According to RS-DDH, cesium hexafluorostannate (No. 225) has a calculated band gap of 11.2 eV. According to HSE03, MgLi2SiS4 (No. 40) has a calculated band gap of 0.6 eV. According to HSEsol, Zr2IrRu3 (No. 166) has a calculated band gap of 0.0 eV. At the r2SCANh level, C3H6N8O (No. 14) (at 1 GPa) shows a calculated band gap of 4.1 eV. At the HSEsol level, MgRhSi2 (No. 11) shows a calculated band gap of 0.0 eV. At the HSE06+D3(BJ) level, Hf2Zr2NbS10 (No. 156) shows a calculated band gap of 0.0 eV. According to HSE06+D3, skippenite (Bi2Se2Te) has a calculated band gap of 1.3 eV. As measured, Bi2Se2Te (alloy, R-3m) has a band gap of 0.25 eV (ARPES at 10-80 K). According to r2SCAN+rVV10, C15 ScNi2 (uniaxially strained by -2% along [001]) has a calculated band gap of 0.0 eV.